Simulation summary

Compound  Space group  System  Theory  Remark  Result  measured
lead silicide (PbSi7)  I-42m, No. 121  -  r²SCAN  doubtful: the gap is so narrow that the bands may be crossed or inverted  calculated lowest direct band-gap energy E_dir 0.620 eV  -
rock-salt magnesium oxide  -  +3% equibiaxial strain in (111)  rigid-ion Morse (force field)  -  mean atomic volume 9.9 A^3/atom  unstrained MgO (Fm-3m): volume = 9.28 Å³/atom (77 K, diffraction)
La2Ni7  R-3m  +2% biaxial strain in the (0001) plane  PET-MAD-S 1.6 (machine-learned potential)  -  mean atomic volume 14.9 A^3/atom  unstrained La2Ni7 (P63/mmc): volume = 15.12 Å³/atom (diffraction)
dhcp Al  P63/mmc  started as P63/mmc  GGA-PBE  -  compression modulus 77 GPa  Al (Fm-3m): bulk modulus = 75 GPa (293 K)
MoNbSe3Te  P3m1, No. 156  +0.8% equibiaxial strain in (0001)  DFT-LDA  -  mean atomic volume 21.8 A^3/atom  -
α-molybdenum disilicide  -  -  GGA-PBEsol  without LO-TO splitting  highest phonon wavenumber at q = 0 (without LO–TO splitting) 438 cm^-1  highest zone-centre phonon = 440 cm⁻¹ (Raman scattering)
magnesium tin phosphide (MgSnP2)  R3m, No. 160  -  LDA+SOC  -  formation energy per atom -0.23 eV/atom  -
NbP (niobium phosphide)  Pnma, No. 62  -  GGA-PBEsol  -  density of states within about 0.2 eV of the Fermi energy 0.386 states/eV per atom  -